DFT results

Compound  Symmetry  System  experiment  Functional  Remark  Result
RhCo  R-3m  +3% biaxial strain in the (0001) plane  -  DFT (r2SCAN)  -  net spin moment 1.5 μB/atom
chalcopyrite BeSiN2  -  +1.6% uniaxial strain along [001], other dimensions held  -  mBJ  doubtful  hole conductivity effective mass (directional harmonic mean) 0.772 m_e
černýite (Cu2CdSnS4)  -  -1.2% biaxial strain in the (001) plane  -  PBE+D3  -  volume 21 Å³/atom
alpha-NaS  P-62m  -  -  PBE+D3(BJ)  doubtful: it includes the strain energy of another functional's geometry  ΔE relative to P63/mmc 6.65 meV per atom
PtLiAu2  P2/m  -  -  MACE-MPA-0 (machine-learned potential)  -  GH 33.65 GPa; aggregate Young's modulus Y (VRH) 91.94 GPa; Hill-averaged Poisson ratio 0.366; isotropic aggregate VP 3.256 km s⁻¹; polycrystalline transverse sound velocity 1.496 km s⁻¹; θD^el 197.3 K
L11 NiCu  R-3m  -1.5% uniaxial strain along [0001]  -  PET-OMat-S (machine-learned potential)  -  volume 11 Å³/atom
alpha-SnO  P4/nmm  -  -  DFT (LDA)  -  density of states N(E) averaged over approximately EF ± 0.2 eV 0.053 states/eV per atom
α-NaOH  Cmcm  started as P21/m  -  DFT (PBE)  -  ΔE relative to Cmcm 0.00 meV per atom
FeAl  Pm-3m  -1% biaxial strain in the (001) plane  unstrained FeAl (Pm-3m): volume = 12.32 Å³/atom (diffraction)  CHGNet 0.3.0 (machine-learned potential)  -  volume 12 Å³/atom
TaWSe4  C2/m  +1.5% biaxial strain in the (100) plane  -  PBE+D3(BJ)  doubtful  density of states N(E) averaged over approximately EF ± 0.4 eV 0.452 states/eV per atom
ScNbO4  P2_1  -  -  DFT (PBE)  doubtful  average electron effective mass 2.61 m_e
ScInO3  R-3  -  -  SevenNet-0 (machine-learned potential)  -  volume 13 Å³/atom
ordered Ba0.5Sr0.5Hf0.5Ti0.5O3  Cm  -1% uniaxial strain along [001]  -  DFT (PBE)  doubtful  hole conductivity effective mass (directional harmonic mean) 1.260 m_e
LuF3  P-3m1  +1.2% biaxial strain in the (0001) plane  unstrained LuF3 (Pnma): electronic permittivity = 2.453 (along c, 295 K, polarized infrared reflectance), refractive index = 1.525 (at 589 nm)  DFT (PBE)  -  min. optical phonon freq. at Γ (imag. as negative) 125.8 cm-1; orientationally averaged electronic relative permittivity εr,∞ 2.349; long-wavelength refractive index n∞ averaged over polarisation directions 1.533; optical birefringence (extraordinary minus ordinary) -0.010
ordered Sr0.5Ca0.5ZrO3  P4/mmm  -  -  DFT (LDA)  -  volume 14 Å³/atom
HfZr2SnO8  I-42m  -  -  PET-OMat-S (machine-learned potential)  without LO-TO splitting  ω_max(Γ) 682 cm-1
L10 FePd  P4/mmm  -  ordered moment = 3.01 μB (for Fe, extrapolated from room temperature to 0 K, by neutron diffraction)  AM05  -  density of states N(E) averaged over approximately EF ± 0.2 eV 0.647 states/eV per atom; Fermi-surface average of vF 4.673 10⁵ m/s; near-EF spin polarization -57.69 %; maximum local spin moment 2.880 μB
ScGe2SbTe5  P3m1  -  -  rev-vdW-DF2  -  formation energy per atom -0.4 eV/atom
Sc3Fe2Ge3  Cmcm  -  -  DFT (PBE)  -  unit-cell edge length a 4.025 angstrom; b lattice parameter 10.14 angstrom; c-axis lattice parameter 13.13 angstrom
LaZrTaO6  P312  -  -  PET-OMat-S (machine-learned potential)  -  elastic tensor component C44 51.03 GPa; Hill-averaged Poisson ratio 0.321; isotropic aggregate VP 5.652 km s⁻¹; polycrystalline transverse sound velocity 2.901 km s⁻¹; θD^el 395.3 K
chalcopyrite CuGaTe2  I-42d  -  -  DFT (PBE)  -  volume 29 Å³/atom
Pb2MgS2Se  P-3m1  -  -  DFT (PBEsol)  without LO-TO splitting  ω_max(Γ) 245 cm-1
B2 CoAl  -  -  Young's modulus = 300 GPa (B2, 250 K)  DFT (LDA)  -  density of states N(E) averaged over approximately EF ± 0.2 eV 0.401 states/eV per atom; Fermi-surface average of vF 3.383 10⁵ m/s; GH 123.1 GPa; aggregate Young's modulus Y (VRH) 308.7 GPa; elastic tensor component C11 321.7 GPa; elastic tensor component C12 152.6 GPa
Mo5As4  I4/m  -  -  DFT (PBE)  -  volume 17 Å³/atom